First-principles data

## Sc5HfLi4 (P4/mmm)
HSE06 results
calculated band gap: 0.00 eV

## C4Cl6Ge2O4Ru (P21/c), at 1 GPa
HSEsol results
calculated band gap: 4.31 eV

## bct Sn (I4/mmm)
TPSS results
calculated band gap: 0.00 eV
expt.: Sn (Fd-3m): band gap = 0 eV (at an unstated temperature)

## Ga2Al4As5P (P3m1)
HSE06 results
calculated band gap: 1.94 eV

## chalcopyrite copper indium ditelluride
HSE06 results
calculated band gap: 0.97 eV
expt.: band gap = 0.95 eV

## MgCd3Zn2Te6 (magnesium cadmium zinc telluride) (Cm)
r²SCAN results
calculated band gap: 1.43 eV

## B4P2NSb (P3m1)
HSE12 results
calculated band gap: 0.00 eV

## BaTa2S6 (barium tantalum sulfide) (C2/m), +2% biaxial strain in the (100) plane
mTASK results
calculated band gap: 1.86 eV

## Mg5TeSe4 (Immm)
HSE06 results
calculated band gap: 1.63 eV

## ZnO2 (Pa-3), -3% uniaxial strain along [111]
HSE06 results
calculated band gap: 4.47 eV
expt.: ZnO2 (Pa-3): band gap = 4.5 eV (nanostructure, optical measurement)

## Li7VO6 (lithium vanadium oxide) (R3)
r²SCAN results
calculated band gap: 2.15 eV

## Ru3RhCo6 (P3m1), +4.5% uniaxial strain along [1-100], other dimensions held
HSEsol results
calculated band gap: 0.00 eV

## Ga5ScN6 (gallium scandium nitride) (Pmm2)
DSH results
calculated band gap: 3.52 eV

## Al2TaC2 (C2/m), Immm order
r²SCAN results
calculated band gap: 0.00 eV

## CsIF (I4/mmm)
PBEsol results
calculated band gap: 1.85 eV

## Sc2W2BC2 (P1), -0.8% biaxial strain in the (001) plane
HSE06 results
calculated band gap: 0.00 eV

## TaRh (P4/mmm)
PBEsol+DMFT results
calculated band gap: 0.00 eV
expt.: TaRh (phase not stated): band gap = 0 eV (a metal, no gap)

## ErP (Fm-3m), +2.4% biaxial strain in the (110) plane
WC results
remark: not the ground state
calculated band gap: 0.00 eV

## WTiCrC3 (tungsten titanium chromium carbide) (P-6m2), P-6m2 order with 14% unlike pairs
optB86b-vdW results
calculated band gap: 0.00 eV

## Ti4HfSiN2 (P-6m2)
HSE06 results
calculated band gap: 0.00 eV

## Ge4SSe2Te (Pm), +1.5% shear strain between [010] and [100]
HSE06 results
calculated band gap: 0.98 eV

## MgHg2S3 (magnesium mercury sulfide) (Cc)
PBEsol results
remark: doubtful: it relaxed to a cell whose proportions differ from the given one's by over 8%
calculated band gap: 0.61 eV

## MgPd4Ag4 intermetallic (I4/mmm), +3% biaxial strain in the (110) plane
PBEsol results
calculated band gap: 0.00 eV

## C6H6N2O2Te (P-1)
M05-2X results
calculated band gap: 5.62 eV